formula; symmetry; case; experiment; theory; volume [Å³ per atom]
MgZnO2; P4/mmm; +2% uniaxial strain along [100]; -; DFT-PBE; 10
LaSc; P4/mmm; (001)-plane biaxial strain: +1%; -; optB88-vdW; 31
Ga2AlAs3; P3m1; -; -; PET-OMAD-S (machine-learned potential); 23
Sn2Si3Ge5; I-4m2; +1.5% biaxial strain in the (100) plane; -; MACE-MPA-0 (machine-learned potential); 25
MnFeCo3Ni3; P4mm; -; -; DFT-PBE; 11
PdPb2; I4/mcm; at 0.5 GPa; PdPb2 (I4/mcm) at ambient pressure: volume 22.95 Å³/atom (diffraction); DFT-r2SCAN; 23
SrZrTe3; P63/mmc; -; -; DFT-PBE; 34
LiMnF3; R-3; -; -; DFT-PBEsol; 11
W3MoS12; P4; -; -; DFT-r2SCAN; 25
fluorite-type CoSi2; -; -; volume 12.87 Å³/atom (diffraction); DFT-r2SCAN; 13
In3PAs2; P3m1; -; -; DFT-r2SCAN; 28
TaNbC2; P3m1; -; -; PET-MAD-S 1.6 (machine-learned potential); 11
V2O5; R-3m; -; V2O5 (Pmmn): volume 12.80 Å³/atom (292 K, diffraction); PBE+U; 18
LaPd5; P6/mmm; (0001)-plane biaxial strain: +1.5%; unstrained LaPd5 (P6/mmm): volume 17.97 Å³/atom (diffraction); DFT-PBE; 19
Ti2Zn3Sb4; P-43m; at 1 GPa; -; DFT-PBE; 27
Ru2Si; Pnma; (100)-plane biaxial strain: +1%; -; PET-OMat-S (machine-learned potential); 13
Fe3Co3PtNi5; Pm; uniaxially strained by +1.2% along [001]; -; DFT-PBEsol; 11
Mg4InNbO8; I-4; -; -; SevenNet-l3i5 (machine-learned potential); 14
BaSnSe2Te; R3m; -; -; rVV10; 32
Al5P3As2; R3m; -; -; GFN1-xTB (tight binding); 21
Cs2LiSbBr6; P4/mmm; -; -; PET-OMat-S (machine-learned potential); 38
BaSrTiSnO6; Pmmm; (100)-plane biaxial strain: +2.4%; -; PET-MAD-S 1.6 (machine-learned potential); 14
BaSr2PAs; P4mm; -; -; PET-OMat-S+D3(BJ) (machine-learned potential); 40
In3AlN3As; Pm; -; -; DFT-PBEsol; 17